* Bi2O2Te in R3m, #160, at 8 GPa: HSE06@PBE computed minimum direct energy gap 0.805 eV
* CaMg2As2 in P-3m1, #164: DFT-r2SCAN computed minimum direct energy gap 2.319 eV
* Pb4Sn3Te7 in C2/m, #12, +3% [100] uniaxial strain: MS2 computed minimum direct energy gap 0.310 eV
* ordered Hf0.75Zr0.25O2 in Pm-3m, #221: GW (G0W0 from PBE) computed minimum direct energy gap 4.832 eV
* Mg2Ti3O8 in P63mc: PBE0 computed minimum direct energy gap 5.101 eV
* rutile ZnF2: mBJ computed minimum direct energy gap 6.582 eV; vs measured: band gap 7.0 eV
* ordered Ga0.8Al0.2N in I-4m2, #119: DFT-HSE06 computed minimum direct energy gap 3.211 eV; vs measured: Ga0.8Al0.2N (alloy, P63mc): band gap 3.81 eV (film, photoluminescence peak)
* BiSbI6 in R3, #146: HSE06@PBE computed minimum direct energy gap 2.737 eV
* Na2H8AsPO10 in Pm, #6, at 9 GPa: DFT-PBEsol computed minimum direct energy gap 4.521 eV
* Cr2SiO4 in Fddd, #70: DFT (LDA) computed minimum direct energy gap 1.514 eV
* ordered AlAs0.75Sb0.25 in Amm2, #38, in the Ga4As3Sb lattice: DFT-PBEsol computed minimum direct energy gap 0.685 eV
* Ca3SiO in Imma, #74: DFT-PBE computed minimum direct energy gap 0.145 eV; vs measured: band gap 0.87 eV (powder, diffuse reflectance)
* rock-salt InN: r2SCAN+rVV10 computed minimum direct energy gap 1.345 eV; vs measured: InN (P63mc): band gap 0.7 eV (photoluminescence)
* wurtzite BeSe, +1.5% isotropic strain within the (0001) plane: HSE06@PBE computed minimum direct energy gap 4.804 eV; vs measured: unstrained BeSe (zincblende, F-43m): smallest direct gap 5.5 eV (direct gap at zone centre)
* diamond cubic Si in Fd-3m, #227: DFT-PBEsol computed minimum direct energy gap 2.527 eV; vs measured: smallest direct gap 3.45 eV (diamond, single crystal, onset of direct transitions)
* Mo4SSe7 in Cm, +1.6% biaxial strain in the (100) plane: PBE0@PBE computed minimum direct energy gap 2.364 eV